Within r²SCAN, tetragonal Mn<sub>3</sub>TiN<sub>3</sub> (P4/nmm, No. 129) is found to have a formation energy of -0.97 eV per atom.
Within r2SCAN+rVV10, triclinic Hf<sub>3</sub>Te<sub>5</sub> (P-1, No. 2) is found to have a mean atomic volume of 28.7 Å³/atom.
monoclinic BiVSiO<sub>6</sub> (Pc, No. 7) was studied in r2SCAN+rVV10, where its mean atomic volume equals 13.4 Å³/atom.
Within r²SCAN, orthorhombic CaSeO<sub>4</sub> (Cmce, No. 64) is found to have a shear modulus of elasticity of 31 GPa and a Young's modulus of elasticity of 80 GPa.
rhombohedral MgZnGaNbO<sub>6</sub> (R3, No. 146) was studied in GGA-PBEsol, where its computed band gap equals 3.23 eV.
Within r2SCAN+rVV10, tetragonal Al<sub>2</sub>ZrS<sub>5</sub> (I-4m2, No. 119) is found to have a net magnetization of 0.00 Bohr magnetons per atom.
Experimentally, ReTe2Cl12 (R-3) has a volume of 28.20 Å³/atom (diffraction). triclinic ReTe<sub>2</sub>Cl<sub>12</sub> (P-1, No. 2) was studied in r2SCAN+rVV10, where its mean atomic volume equals 26.9 Å³/atom.
PtAu2ZrO5 (P-1) was studied in r²SCAN, where its ρ equals 10.64 g/cm3, its energy above the lowest-energy combination of other phases equals 138 meV atom⁻¹ and its cohesive energy (E<sub>coh</sub>) equals 4.95 eV per atom.
orthorhombic TiTeF<sub>8</sub> (Pbca, No. 61) was studied in r2SCAN+rVV10, where its mean atomic volume equals 14.1 Å³/atom.
Within r²SCAN, orthorhombic SrPbO<sub>3</sub> is found to have a net magnetization of 0.00 Bohr magnetons per atom.
Within the RPA on formation and cohesion (on r2SCAN's orbitals), Y4PdPt (Pmc21) is found to have a formation energy from exact exchange plus RPA correlation (EXX+RPA) of -0.80 eV per atom and an E<sub>coh</sub> (RPA) of 5.17 eV per atom.
orthorhombic Nb<sub>2</sub>MoO<sub>6</sub> (Pbcn, No. 60) was studied in r²SCAN, where its formation energy equals -2.58 eV per atom.
monoclinic Sr<sub>3</sub>Nb<sub>2</sub>As<sub>4</sub> (P2<sub>1</sub>/m, No. 11) was studied in r²SCAN (remark: the magnetic order is undecided), where its net magnetization equals 0.04 Bohr magnetons per atom.
Within r2SCAN+DMFT at 600 K with a fixed double counting, paramagnetic, monoclinic Co<sub>2</sub>Sn<sub>5</sub> (C2/c, No. 15) is found to have a band gap of the paramagnetic state from DMFT of 0.0 eV, a m*/m<sub>DFT</sub> from DMFT of 1.23, a Sommerfeld parameter γ per f.u. in dynamical mean-field theory (DMFT) of 10.5 mJ/(mol K²), a largest DMFT instantaneous local moment m<sub>inst</sub> along the spin quantisation axis of 1.37 Bohr magnetons and a largest long-lived local moment of the paramagnet along a single axis from dynamical mean-field theory of 0.13 Bohr magnetons.
Within r2SCAN+rVV10, orthorhombic Mg<sub>3</sub>VN<sub>2</sub>Se<sub>2</sub> (Cmcm, No. 63) is found to have a mean atomic volume of 15.4 Å³/atom.
Within r²SCAN, cubic Sc<sub>8</sub>MnRh<sub>7</sub> (Pm-3m, No. 221) is found to have a bulk modulus B<sub>0</sub> of 138 GPa.